Simulation summary

compound & symmetry & case & measured & method & V/N [Å^3/atom] \\
\hline
2H-GaSb & - & - & - & MS2 & 28.5 \\
Pt$_{2}$Pd$_{4}$GeSi$_{2}$ & Amm2 & +0.8% uniaxial strain along [001] & - & DFT-PBE & 15.1 \\
LiSbTe$_{2}$ & R$\bar{3}$m & - & - & PET-OMat-S (machine-learned potential) & 28.8 \\
KLiNb$_{2}$O$_{6}$ & R32 & at 12 GPa & - & SevenNet-0 (machine-learned potential) & 11.6 \\
Ge3SiO8 & R-3 & - & - & DFT-PBEsol & 8.4 \\
Hf$_{2}$TaGeO$_{8}$ & Pmm2 & at 6 GPa & - & MACE-MPA-0 (machine-learned potential) & 10.7 \\
Al5NP4 & Imm2 & -1.6% uniaxial strain along [010] & - & PBE+D3 & 18.1 \\
BaSnZr$_{2}$O$_{6}$ & P4/mmm & - & - & DFT-PBEsol & 14.4 \\
TiZrCN & P4/mmm & +3% uniaxial strain along [100] & - & revTPSS & 11.5 \\
PdNiZn2 & P4/mmm & +1.6% uniaxial strain along [110] & - & PET-OMat-S (machine-learned potential) & 13.3 \\
macedonite (PbTiO$_{3}$) & - & - & volume 12.66 Å³/atom (90 K, diffraction) & MACE-MPA-0+D3(BJ) (machine-learned potential) & 13.0 \\
Ni3Sn2Bi2 & Cm & - & - & DFT-PBE & 20.2 \\
Cd$_{6}$S$_{3}$Se$_{2}$Te & P4/mmm & at 6 GPa & - & PBE+D3(BJ) & 21.0 \\
Ta$_{2}$W$_{2}$Mo & I4mm & +1% biaxial strain in the (001) plane & - & DFT-PBE & 17.0 \\
Zn$_{3}$SiO$_{5}$ & P4/nmm & -0.5% biaxial strain in the (001) plane & - & PET-OMAD-S (machine-learned potential) & 10.5 \\
NaBiTi$_{2}$O$_{6}$ & R3 & +1.6% uniaxial strain along [0001] & - & PET-MAD-S 1.6 (machine-learned potential) & 11.9 \\